Calculated properties

At the r2SCAN+rVV10 level, InHfSbS5 (P21/m) shows a volume of 23.6 Å³ per atom.

According to r2SCAN+rVV10, RuSnSi₂As₅ (P1̄, #2) has a volume of 20.4 Å³ per atom.

According to r2SCAN+rVV10, BiSnGeO₅ (C2/c, #15) has a volume of 14.3 Å³ per atom.

According to DFT (r2SCAN), BaMnNi₃ZnGaGeAs (P4/nmm, #129) has a volume of 17.3 Å³ per atom.

According to r2SCAN+rVV10, AlGe₅Bi₂ (R3̄m, #166) has a volume of 26.6 Å³ per atom.

At the DFT (r2SCAN) level, In₂Ta₂O₅ (Cmcm, #63) shows a volume of 18.1 Å³ per atom.

According to r2SCAN+rVV10, Ba₂Bi₂O₇ (Imma, #74) has a volume of 16.2 Å³ per atom.

According to r2SCAN+rVV10, Tl2Sb2S (R-3m) has a volume of 30.6 Å³ per atom.

At the r2SCAN+U level, vanadium dioxide (F4̄3m, #216) shows a volume of 23.0 Å³ per atom. Experimentally, VO2 (P21/c) has a volume of 9.84 Å³/atom (diffraction).

According to DFT (r2SCAN), K₂Ti₅Te₈ (Pm, #6) has a volume of 28.2 Å³ per atom.

According to DFT (r2SCAN), GdSbO3 (P21/m) has a volume of 15.8 Å³ per atom.

According to r2SCAN+rVV10, BiScSnO₅ (Cmc2₁, #36) has a volume of 14.8 Å³ per atom.

At the r2SCAN+U level, Cu₂FeF₆ (P2₁/c, #14) shows a volume of 11.7 Å³ per atom.

At the DFT (r2SCAN) level, Ca₄Ga₅As (Pmc2₁, #26) (non-spin-polarized) shows a volume of 22.6 Å³ per atom.

According to DFT (r2SCAN), Mg₂Be₃CN₂ (P6₃/mmc, #194) has a volume of 8.3 Å³ per atom.

According to r2SCAN+rVV10, CaMgAg₂Bi₂ (P2₁/m, #11) has a volume of 24.9 Å³ per atom.

According to r2SCAN+rVV10, Mo₃CoP₄ (P6̄m2, #187) has a volume of 13.7 Å³ per atom.

At the DFT (r2SCAN) level, Fe₂IrBe (P4₂/mmc, #131) shows a volume of 11.7 Å³ per atom.

At the r2SCAN+U level, Ca4V3O7 (Immm) shows a volume of 12.6 Å³ per atom.

At the DFT (r2SCAN) level, Sm₃YS₄ (Pm3̄m, #221) shows a volume of 22.4 Å³ per atom.

According to r2SCAN+U, Mn₂IrO₆ (P321, #150) has a volume of 10.1 Å³ per atom.

According to DFT (r2SCAN), InWO₄ (C2/m, #12) has a volume of 11.9 Å³ per atom.

At the DFT (r2SCAN) level, FeNi₂Pt₂ (P4/m, #83) shows a volume of 13.0 Å³ per atom.

According to r2SCAN+rVV10, Ag₂HgGeTe₄ (I4̄2m, #121) has a volume of 31.6 Å³ per atom.